| compound | symmetry | theory | average volume per atom [Å³/atom] | lab value |
|---|---|---|---|---|
| BeIBr | Pmm2 | rev-vdW-DF2 | 27.6 | - |
| Zn₅I₂O₁₂ (zinc orthoperiodate) | R3̄ | r2SCAN | 10.7 | - |
| CdGeSiO5 | P21 | HSE06 | 15.2 | - |
| HgPt2Se3 | P-3m1 | r2SCAN | 21.5 | HgPt2Se3 (C2/m): volume 23.82 Å³/atom (diffraction) |
| AuSnSb | P63/mmc | PBEsol | 24.9 | - |
| Pb2(CN2)S | C2/m | r2SCAN+rVV10 | 20.1 | - |
| PdZrCl6 | P-1 | HSE06+D3 | 24.4 | - |
| Cu₄CdIn | F4̄3m | r2SCAN | 14.5 | - |
| Sr₃Mg₃CuHg₂ | P6̄2m | r2SCAN | 28.2 | - |
| NaBaAu₂Sb₂ | P3̄m1 | r2SCAN+rVV10 | 27.3 | - |
| CuSi₂P₃ | Imm2 | HSE06 | 17.9 | - |
| ScWO₄ | Cmmm | r2SCAN+U | 11.7 | - |
| BaAgP | P63/mmc | PBEsol | 25.0 | volume 25.76 Å³/atom (diffraction) |
| rutile niobium dioxide | - | r2SCAN | 11.8 | NbO2 (I41/a): volume 11.59 Å³/atom (diffraction) |
| SmCu₂Ge₂ | I4/mmm | r2SCAN | 17.1 | - |
| TaBeB | Pnma | r2SCAN | 10.1 | - |
| WMo₂Se₆ | P6̄m2 | r2SCAN+D4 | 22.7 | - |
| Li₆BaAl | R3̄m | r2SCAN | 25.6 | - |
| ScSeCl | P3m1 | rev-vdW-DF2 | 24.7 | - |
| tetragonal hafnium dihydride | - | r2SCAN | 8.6 | volume 8.77 Å³/atom (diffraction) |
| ordered Sn₀.₅Si₀.₅O₂ | Cmmm | HSE06 | 9.8 | - |
| LaInMo₂O₈ | P4/nnc | r2SCAN | 16.1 | - |
| LiY3SiSe7 | P63 | r2SCAN+rVV10 | 22.7 | - |
| Ge₂H | R3̄m | HSE06+D3 | 18.0 | - |